Simulation summary

Task: estimate the TM result for Co1 Rh7 (Fm-3m) (remark: not the ground state).
Answer: atomic volume 13 Å^3/atom

Q: What does DFT (PBEsol) give for Ca1 S3 Sr2 (P-3m1)?
A: The atomic volume is 25 Å^3/atom.

Task: estimate the HSE06 hybrid DFT result for ordered Hg0.4Zn0.6S (R3m) (under uniaxial strain of +1% in the [11-20] direction).
Answer: atomic volume 22 Å^3/atom

Q: What does DFT (PBEsol) give for Be3 Hg1 S4 (P-43m)?
A: The atomic volume is 17 Å^3/atom.

Task: estimate the DFT (PBEsol) result for Ga4SnSb2Te (I-42m).
Answer: atomic volume 29 Å^3/atom

Q: What does HSE03 give for Cd1 La1 Sc1 Zn1 (F-43m)?
A: The atomic volume is 25 Å^3/atom.

Q: What does HSE06 hybrid DFT give for La2 Mg1 N2 (Fmmm)?
A: The atomic volume is 19 Å^3/atom.

Q: What does PET-OMAD-S (machine-learned potential) give for C1 Si1 (I212121) (biaxial ε_∥ = -1%, (001) plane)?
A: The atomic volume is 11 Å^3/atom.
In experiments on unstrained C1 Si1 (R3m), the volume is 10.36 Å³/atom (diffraction).